Crystal	Space group	Method	Remark	Result	experiment
Fe2Hg3Se2	I4/mmm	DFT (r2SCAN)	-	volume per atom 26.0 Å³/atom	-
CoNbI6	R3	r2SCAN+U+rVV10	the magnetic order is undecided	net spin moment 0.00 μ_B/atom	-
NbOs2Ir	Cmcm	DFT (r2SCAN)	-	net spin moment 0.00 μ_B/atom	-
LiPdGaF6	P-31c	DFT (PBE)	-	volume per atom 12.0 Å³/atom	-
Ca2Tb3GaSi2	Cmcm	DFT (r2SCAN)	-	volume per atom 26.2 Å³/atom	-
Sc2Fe3Os	P63/mmc	DFT (r2SCAN)	-	calculated Eg 0.00 eV	-
TiTaNb	P4/nmm	DFT (r2SCAN)	-	E_form 0.05 eV/atom	-
CsGeF5	C2221	DFT (PBE)	-	crystallographic density Dx 3.72 g cm⁻³; energy of cohesion 4.10 eV/atom	-
FeTa2VO8	P2	r2SCAN+U	-	volume per atom 10.9 Å³/atom	-
LiGaGeSe4	I-4	r2SCAN+rVV10	-	crystallographic density Dx 4.45 g cm⁻³; decomposition energy ΔEd (compound minus competing phases) 3 meV atom⁻¹; energy of cohesion 3.51 eV/atom	-
BaHgSnTe4	I-4	DFT (r2SCAN)	-	net spin moment 0.00 μ_B/atom	-
LaTiO3	R-3c	r2SCAN+U	-	net spin moment 0.00 μ_B/atom	LaTiO3 (phase not stated): saturation moment per atom 0.0014 μB (4.2 K, weak ferromagnet)
Mn2Co3Sb2	R3m	DFT (r2SCAN)	-	E_form -0.15 eV/atom	-
Co2RhPt2	I4mm	DFT (r2SCAN)	-	net spin moment 1.18 μ_B/atom	-
K2AgF5	P4/mmm	DFT (r2SCAN)	-	volume per atom 18.3 Å³/atom	-
TlCl3	P63/m	r2SCAN+rVV10	-	crystallographic density Dx 4.92 g cm⁻³; energy of cohesion 2.42 eV/atom	TlCl3 (C2/m): cohesive energy 2.23 eV per atom (heats of formation); TlCl3 (monoclinic, C2/m): density 4.7 g/cm³
CsGaSe2	I-4m2	HSEsol	-	calculated Eg 2.03 eV	-
FeAl2S4	P-3m1	r2SCAN+rVV10	the magnetic order is undecided	maximum local magnetic moment 3.47 μ_B	-
SrZrMoO6	P21212	DFT (PBE)	-	calculated smallest valence-to-conduction band separation at the same k-point 3.08 eV	-
GdCoIr4	P63/mmc	DFT (r2SCAN)	-	volume per atom 16.8 Å³/atom	-
orthorhombic CuTe	-	r2SCAN+rVV10	-	volume per atom 22.7 Å³/atom	volume 21.37 Å³/atom (diffraction)
Ni7Be3Zn2	P4/mmm	DFT (r2SCAN)	-	K0 193 GPa	-
PbFe3Te3	P21/m	DFT (r2SCAN)	-	crystallographic density Dx 7.71 g cm⁻³; energy of cohesion 3.50 eV/atom; DOS at the Fermi level 0.402 per eV per atom	-
CdPbPo2	P3m1	r2SCAN+rVV10	-	shear modulus μ 10 GPa; elastic modulus 28 GPa	-